Computed values

According to PBE0@PBE, a 2D form of Ga₃TeSe₂ (Cm, no. 8) (1 layer thick) has an E_vac − E_VBM of 6.40 eV.

According to PBE+D3(BJ), a 2D form of InGaSeTe (R3m, no. 160) (N = 4 layers) (remark: doubtful) has an E_vac − E_VBM of 5.23 eV.

According to GGA-PBEsol, a (101̄0) slab of 4H-SiC (d_slab = 5.3 Å, hydrogen termination) has an E_vac − E_VBM of 5.08 eV.

At the PBE0@PBE level, a (0 1 0) slab of Ge₅SSeTe₃ (Cm, no. 8) (8.2-Å-thick slab) shows an E_vac − E_VBM of 5.48 eV.

At the r²SCAN level, a (1 1 0) slab of antifluorite Li₂S (10.1-Å-thick slab) shows an E_vac − E_VBM of 5.67 eV.

At the PBE0@PBE level, a 2D form of 10H-PbI₂ (P3m1, no. 156) (N = 2 layers) shows an E_vac − E_VBM of 7.09 eV.

According to r²SCAN, the (100) surface of Al5P4As (Imm2) (3.9 Å film) has an E_vac − E_VBM of 6.21 eV.

At the HSE06@PBE level, a (1 1 0) slab of zinc-blende CdSe (10.8-Å-thick slab) shows an E_vac − E_VBM of 6.19 eV. Experiment gives CdSe (wurtzite, P63mc) an ionisation energy of 6.62 eV ((110) face, photothreshold).

At the GGA-PBEsol level, a (0 1 0) slab of Al₃PAsSb (Cm, no. 8) (6.1-Å-thick slab) shows an E_vac − E_VBM of 5.31 eV.

According to MS2, a (1 1 0) slab of 3C-GaP (5.8-Å-thick slab) has an E_vac − E_VBM of 5.63 eV. Measurements on it find an ionisation energy of 5.95 eV ((110) face).

At the GGA-PBE level, a (1 1 0) slab of HfVO₄ (I4₁md, no. 109) (7.1-Å-thick slab) shows an E_vac − E_VBM of 4.75 eV.

At the GGA-PBE level, a (0 1 0) slab of double perovskite Sr₂ZnWO₆ (P2₁/c, no. 14) (11.2-Å-thick slab) shows an E_vac − E_VBM of 6.01 eV.

According to optB88-vdW, a 2D form of BiSbSeTe₂ (R3m, no. 160) (1 layer thick) (remark: doubtful) has an E_vac − E_VBM of 4.47 eV.

According to HSE03, a (1 1 1) slab of cuprite Cu₂O (7.5-Å-thick slab) has an E_vac − E_VBM of 5.66 eV. In experiments on it, the ionisation energy is 5.78 eV ((111) face, 90 K, 6 eV laser photoemission).

At the GGA-PBEsol level, a (112̄0) slab of CdSnTe₃ (R3m, no. 160) (4.4-Å-thick slab) shows an E_vac − E_VBM of 4.97 eV.

At the PBE0@PBE level, a (1 0 0) slab of Cs₃BrI₂ (Cmmm, no. 65) (9.4-Å-thick slab) shows an E_vac − E_VBM of 5.83 eV.